r²SCAN+rVV10 run on C₁₄H₁₂N₂O₄ (P1̄), -1.6% (001) biaxial strain (remark: doubtful: the cell may not be fully relaxed) finished: hole effective mass (harmonic mean over directions) = 3.650 m_e
SOGGA run on C₃I₃N₃ (R3̄c), under 3 GPa pressure (remark: doubtful) finished: hole effective mass (harmonic mean over directions) = 1.252 m_e
GLLB-SC run on N (C2/c), at 6 GPa finished: hole effective mass (harmonic mean over directions) = 4.066 m_e
DFT-LDA run on Sn₃Ge₃Cl₁₆ (P1), uniaxial [100] strain of +4.5%, laterally clamped finished: hole effective mass (harmonic mean over directions) = 1.287 m_e
r2SCAN meta-GGA run on monoclinic Ba₂BiTaO₆, uniaxial strain ε = -4.5% along [010] finished: hole effective mass (harmonic mean over directions) = 0.418 m_e, strain energy per atom = 17.32 meV atom⁻¹, axial stress under uniaxial loading (tensile positive) = -7.687 GPa
MS0 run on K2CdSiSe4 (I-42m) finished: hole effective mass (harmonic mean over directions) = 1.378 m_e
HISS run on CBr₄N₂S₃ (Pna2₁) (remark: doubtful) finished: hole effective mass (harmonic mean over directions) = 2.551 m_e
r²SCAN+D3(BJ) run on C₄₀H₄₂ (P1̄), under 1 GPa pressure (remark: doubtful) finished: hole effective mass (harmonic mean over directions) = 2.850 m_e
BLYP run on GaSiO₃ (P3̄1m), +1.5% shear deformation between [11̄00] and [0001] finished: hole effective mass (harmonic mean over directions) = 0.534 m_e, strain energy per atom = 0.332 meV atom⁻¹, shear stress = 0.556 GPa
LAK run on Al₄As₃Sb (R3m), uniaxial [0001] strain of +2%, laterally clamped finished: hole effective mass (harmonic mean over directions) = 0.276 m_e, strain energy per atom = 4.352 meV atom⁻¹, axial stress under uniaxial loading (tensile positive) = 2.730 GPa
HLE17 run on Ca₂CPNIBr (Pm) (remark: doubtful) finished: hole effective mass (harmonic mean over directions) = 2.135 m_e
TASK run on BaAl₂HfO₆ (P4/mmm) finished: hole effective mass (harmonic mean over directions) = 2.011 m_e
r2SCAN meta-GGA run on Cs₂MgPb (Cmcm) (remark: doubtful) finished: hole effective mass (harmonic mean over directions) = 0.947 m_e
r2SCAN meta-GGA run on RbSrCl₃ (R3̄) (remark: doubtful) finished: hole effective mass (harmonic mean over directions) = 2.220 m_e
r2SCAN meta-GGA run on tungstic oxide (P4̄2₁m), uniaxial [001] strain of -2.4%, laterally clamped (remark: doubtful) finished: hole effective mass (harmonic mean over directions) = 1.697 m_e
GAM run on Sr5PbSe6 (P-31m) finished: hole effective mass (harmonic mean over directions) = 0.675 m_e, G_Hill = 22.64 GPa, modulus of elasticity (Hill average) = 56.42 GPa, C11 = 64.31 GPa, C12 = 24.53 GPa
optPBE-vdW run on InSe (C2/m), -1.5% biaxial strain in the (100) plane, other dimensions held finished: hole effective mass (harmonic mean over directions) = 0.286 m_e, strain energy per atom = 2.658 meV atom⁻¹, half-trace of the in-plane stress tensor (compression negative) = -0.993 GPa [measured: unstrained InSe (3-layer polytype, R3m): hole mass 0.73 m_e (in the basal plane, photoluminescence of acceptor levels)]
EV93 run on C6H12N2PdS4 (P-1) finished: hole effective mass (harmonic mean over directions) = 3.250 m_e
OFR2 run on KScIn₂Br₆ (R3) finished: hole effective mass (harmonic mean over directions) = 1.629 m_e
TASK run on Co₂BiAsS₂ (P2₁), at the lattice parameters of Ir₂BiAsS₂ finished: hole effective mass (harmonic mean over directions) = 0.584 m_e
HLE17 run on bismuth oxyselenide (I4/mmm) finished: hole effective mass (harmonic mean over directions) = 0.569 m_e [measured: hole mass 0.3 m_e (single crystal, transverse, ARPES)]
HSE06+D3(BJ) run on C₄H₅N₃O₅ (P1̄), -1.2% (001) biaxial strain (remark: doubtful) finished: hole effective mass (harmonic mean over directions) = 3.953 m_e
r²SCAN+D3(BJ) run on Ag2CdSiS2Se2 (C2), +1.6% uniaxial strain along [010], other dimensions held finished: hole effective mass (harmonic mean over directions) = 1.079 m_e
GGA-PBEsol run on Y₃AlO₆ (R3), under 12 GPa pressure (remark: doubtful) finished: hole effective mass (harmonic mean over directions) = 1.168 m_e
r2SCAN meta-GGA run on PbSnS₂ (Amm2), +2% (001) biaxial strain finished: hole effective mass (harmonic mean over directions) = 0.230 m_e
r²SCAN+D3(BJ) run on C12H12N2Te2 (P-1), at 3 GPa (remark: doubtful: the cell isn't fully relaxed) finished: hole effective mass (harmonic mean over directions) = 0.884 m_e
DFT-LDA run on zirconium(IV) molybdate (P3̄m1), under 3 GPa pressure finished: hole effective mass (harmonic mean over directions) = 2.237 m_e
r²SCAN+rVV10 run on gallium(II) bromide (Cm), at the lattice parameters of GaI₂ (remark: doubtful: two programs disagree under rev-vdW-DF2) finished: hole effective mass (harmonic mean over directions) = 1.960 m_e
vdW-DF-cx run on ScIn₃S₆ (R3̄) finished: hole effective mass (harmonic mean over directions) = 0.902 m_e
r2SCAN meta-GGA run on Y3InS6 (Cmc21) (remark: doubtful) finished: hole effective mass (harmonic mean over directions) = 0.691 m_e
GGA-PBEsol run on Cs₄Pb₄I₃Cl₉ (Pm), +3% (100) biaxial strain finished: hole effective mass (harmonic mean over directions) = 1.766 m_e, strain energy per atom = 3.572 meV atom⁻¹, half-trace of the in-plane stress tensor (compression negative) = 0.544 GPa
DFT-LDA run on MgAg₂ZrSe₄ (I4̄), +1.2% (001) biaxial strain finished: hole effective mass (harmonic mean over directions) = 1.028 m_e